GaBP₂ (space group R3m) by r2SCAN => density ρ 3.73 g/cm3, energy relative to competing phases 275 meV atom⁻¹, atomisation energy per atom 4.18 eV atom⁻¹
Ca₃Hf₂Ta₂O₁₂ (space group Pn-3) by r2SCAN => net magnetic moment μ 0.00 μB per atom
PbGeTe₂ (space group R3m) by r2SCAN+rVV10 => mean atomic volume 30.4 Å^3/atom
Pd₂AuTe₃Se₃ (space group R3) by r2SCAN+rVV10 => net magnetic moment μ 0.00 μB per atom
CuGa₂Si₂As₅ (space group P1) by a calculation of effective masses (r2SCAN on HSE06's structure, without spin-orbit coupling) => lowest hole effective mass in any crystal direction 0.17 m₀, largest principal effective mass of holes 1.88 m₀, energy separation to the next band at the valence band maximum 0.09 eV, minimum energy separation to the next conduction band for states near the CBM 0.73 eV, closest approach in energy of the top valence band to the next lower band around the VBM 0.02 eV, splitting between the spin-up and spin-down conduction band minima 0.00 eV
hexagonal MoTe₂ by r2SCAN (remark: without LO-TO splitting) => top zone-centre optical mode 291 1/cm; vs experiment: highest zone-centre phonon = 290 cm⁻¹ (micro-Raman)
ScRh2Al (space group Fm-3m) by PBEsol => net magnetic moment μ 0.00 μB per atom
Li2ZnIn2 (space group P4/m) by r2SCAN => solar-weighted absorptance of a planar surface 17 %, −ε1/ε2 at 250 nm 2.30, R(250 nm) 75 %, visible light transmittance of a film 10 nm thick 18 %, polarised reflectance contrast ΔR at 250 nm 4 points